First-principles data

optB88-vdW predicts that hexagonal WMoS₄ (P6̄m2, No. 187) has a lowest ω_opt(Γ) (< 0 if imaginary) of 27.49 cm⁻¹.
DFT-r2SCAN predicts that C5Si (P3m1) (-0.75% biaxial strain in the (0001) plane) has a volume of 7.1 Å^3/atom.
r²SCANh gives hexagonal K₅AgTe₃ (P6̄2m, No. 189) a calculated energy band gap of 2.09 eV.
SevenNet-0 (machine-learned potential) gives Ti5Pt5Ge3Si2 (R3m) a volume of 17.6 Å^3/atom.
optB86b-vdW predicts that hexagonal TaN (P6₃/mmc, No. 194) has a near-Fermi-level density of states (DOS, window half-width ≈ 0.2 eV) of 0.167 states/eV per atom and a mean Fermi velocity ⟨v_F⟩ of 4.081 10⁵ m/s.
GLLB-SC gives W4SeTe7 (P3m1) (remark: doubtful) a hole eff. mass (directional harmonic avg.) of 0.591 m_e.
DFT-r2SCAN predicts that rhombohedral Mg₂PI (R3m, No. 160) (on the lattice of Mg2PBr) has a calculated energy band gap of 1.64 eV.
DFT-PBEsol predicts that rhombohedral Ga₂NP (R3m, No. 160) (-1.6% uniaxial strain along [0001]) has a calculated energy band gap of 0.00 eV.
DFT-PBE gives trigonal ScInAlN₃ (P3̄m1, No. 164) a volume of 11.0 Å^3/atom.
CHGNet 0.3.0 (machine-learned potential) predicts that Fe2P-type BaCl₂ (-3% uniaxial strain along [0001], other dimensions held) has an E(ε) − E(0) of 2.969 meV/atom and an applied uniaxial stress (σ > 0 for tension) of -1.040 GPa.
DFT-r2SCAN predicts that A15 Mo₃Ga has a near-Fermi-level density of states (DOS, window half-width ≈ 0.2 eV) of 0.439 states/eV per atom.
optB88-vdW gives trigonal Ge₂Au₂Te₅ (P3̄m1, No. 164) (remark: doubtful) a near-Fermi-level density of states (DOS, window half-width ≈ 0.2 eV) of 0.431 states/eV per atom.
DFT-PBEsol predicts that tetragonal PbSn₄SeTe₄ (I4/mmm, No. 139) (-1% biaxial strain in the (001) plane) has a volume of 30.0 Å^3/atom.
HSE06@PBE predicts that monoclinic Cd₃ZnSe₄ (Cm, No. 8) (-1% biaxial strain in the (010) plane) has a calculated energy band gap of 1.59 eV.
DFT-PBE gives tetragonal Ba₂ZrTiO₆ (P4/mmm, No. 123) (-3% biaxial strain in the (001) plane) an average in-plane stress (tensile positive) of -11.16 GPa.
DFT-PBE gives tetragonal TlCu₄Se₃ (P4/mmm, No. 123) a near-Fermi-level density of states (DOS, window half-width ≈ 0.2 eV) of 0.333 states/eV per atom.
PBE0 gives orthorhombic Ge₂ZrTiO₆ (Pmm2, No. 25) a calculated lowest direct bandgap of 3.902 eV.
GW (G0W0 from PBEsol) gives trigonal Sc₂Ge₂Se₅ (P3̄m1, No. 164) a calculated energy band gap of 1.07 eV.
PBE+D3(BJ) predicts that GeSSe (P3m1) has a Voigt–Reuss–Hill shear modulus of 22.37 GPa, a modulus of elasticity (Hill average) of 56.47 GPa, a second-order elastic constant C11 of 127.5 GPa, a second-order elastic constant C12 of 42.72 GPa, a second-order elastic constant C13 of 16.17 GPa and a second-order elastic constant C33 of 34.15 GPa.
PW91 predicts that orthorhombic TiGeO₄ (Pmmm, No. 47) (+2% uniaxial strain along [100]) has a calculated energy band gap of 1.19 eV.
RPBE predicts that vacancy-ordered double perovskite Cs₂PbCl₆ (+2.25% uniaxial strain along [111], other dimensions held) (remark: doubtful) has a hole eff. mass (directional harmonic avg.) of 2.343 m_e.
DFT-PBE predicts that monoclinic Sc₂CoMoO₆ (C2/m, No. 12) (remark: doubtful) has a volume of 11.7 Å^3/atom.
DFT-PBEsol predicts that rhombohedral La₂BiFeO₆ (R3̄, No. 148) has a volume of 14.3 Å^3/atom.
DFT (LDA) predicts that cubic FeCo₃ (Pm3̄m, No. 221) (remark: doubtful) has a mean Fermi velocity ⟨v_F⟩ of 2.623 10⁵ m/s.
DFT (LDA) gives monoclinic Ni₂Cu₃ (C2/m, No. 12) (-4.5% biaxial strain in the (001) plane) a volume of 10.1 Å^3/atom.
SevenNet-l3i5 (machine-learned potential) gives CaCu5-type LaCo₅ (P6/mmm, No. 191) (-2% biaxial strain in the (0001) plane) a volume of 14.2 Å^3/atom. In experiments on unstrained LaCo5 (P6/mmm), the volume is 14.96 Å³/atom (diffraction).
DFT-HSE06 predicts that trigonal InAl₂Sb₃ (P3m1, No. 156) has a calculated lowest direct bandgap of 1.360 eV.
DFT (LDA) predicts that Ni3GeSi (Cmcm) (remark: doubtful: it includes the strain energy of another functional's geometry) has an E_form of -0.42 eV per atom.
DFT-PBE gives orthorhombic TiNb₂TaSi₄ (Pmm2, No. 25) (-1% uniaxial strain along [100]) a near-Fermi-level density of states (DOS, window half-width ≈ 0.2 eV) of 0.441 states/eV per atom.
DFT-r2SCAN predicts that trigonal TaSiC₂ (P3m1, No. 156) (+1% biaxial strain in the (0001) plane) has a near-Fermi-level density of states (DOS, window half-width ≈ 0.4 eV) of 0.269 states/eV per atom.
PBE+D3(BJ) gives trigonal Zr₄SSe₆Te (P3m1, No. 156) (-0.5% biaxial strain in the (0001) plane) a volume of 24.3 Å^3/atom.
DFT-r2SCAN predicts that VFe2Al (Fm-3m) has a lowest ω_opt(Γ) (< 0 if imaginary) of 253.7 cm⁻¹.